Calculated properties

## CoAg (R-3m), +2.25% uniaxial strain along [0001]
MACE-MPA-0 (machine-learned potential) results
strain energy Es: 3.619 meV per atom
uniaxial tensile stress (negative in compression): 3.477 GPa

## hexagonal SiO2 (silica) (P6_322, No. 182), external pressure of 8 GPa
non-SCC DFTB (tight binding) results
remark: without LO-TO splitting
maximum zone-center phonon frequency (no LO-TO splitting): 1320 cm⁻¹
expt.: SiO2 (rutile (stishovite), P42/mnm) at ambient pressure: highest zone-centre phonon = 967 cm⁻¹ (Raman scattering)

## HfZrSe4, sheet, +2% uniaxial strain along a shortest lattice vector
LDA results
remark: doubtful: the gap is so narrow that the bands may be inverted
orientationally averaged effective hole mass (harmonic average): 0.149 m_0

## trigonal AgInS2 (silver indium sulfide) (P3m1, No. 156)
PBEsol results
formation energy: -0.34 eV/atom

## wurtzite zinc selenide
PBEsol results
V/N: 22.5 Å³ per atom
expt.: volume = 22.39 Å³/atom (diffraction)

## orthorhombic O4Sn3Zn (Pmm2, No. 25), Pmm2-ordered, unlike-pair fraction 45%
PBE+D3(BJ) results
V/N: 17.4 Å³ per atom

## orthorhombic NiPdV (Imm2, No. 44)
PET-OMat-S (machine-learned potential) results
remark: without LO-TO splitting
maximum zone-center phonon frequency (no LO-TO splitting): 236 cm⁻¹

## rhombohedral AlGa4P2Sb3 (R3m, No. 160)
PET-OMat-S (machine-learned potential) results
G_VRH: 31.37 GPa
aggregate Young's modulus Y (VRH): 78.55 GPa
C11: 97.57 GPa
C12: 33.22 GPa
C13: 25.24 GPa
C33: 112.8 GPa

## HfSiC2 (P63mc)
PET-MAD-S 1.6+D3(BJ) (machine-learned potential) results
B0: 166 GPa

## orthorhombic Ag6InSn (Pmm2, No. 25), (100) in-plane biaxial strain of +1%
LDA results
calculated band gap: 0.00 eV

## ScNbO4 (Cmmm), -1.2% biaxial strain in the (010) plane
MACE-MPA-0 (machine-learned potential) results
strain energy Es: 5.842 meV per atom
average in-plane stress (σxx + σyy)/2 (tensile > 0): -6.501 GPa

## tetragonal BiCl6NaRb2 (P4/mmm, No. 123)
PET-MAD-S 1.6 (machine-learned potential) results
G_VRH: 9.43 GPa
aggregate Young's modulus Y (VRH): 24.70 GPa
C11: 59.38 GPa
C12: 10.43 GPa
C13: 7.41 GPa
C33: 33.39 GPa

## cubic AsBa3N (Pm-3m, No. 221), +1% uniaxial deformation along [111], cell otherwise fixed
r2SCAN results
strain energy Es: 0.590 meV per atom
uniaxial tensile stress (negative in compression): 0.747 GPa

## hexagonal BrNbP (P-6m2, No. 187)
PBE+D3(BJ) results
V/N: 19.3 Å³ per atom

## ZrSi3O8 (C2)
PBEsol results
formation energy: -2.95 eV/atom

## orthorhombic BaSi (barium monosilicide) (Cmcm, No. 63)
LDA+SOC results
D(E) averaged from about 0.2 eV below to about 0.2 eV above EF: 0.348 states/eV per atom
average Fermi velocity: 2.912 10⁵ m/s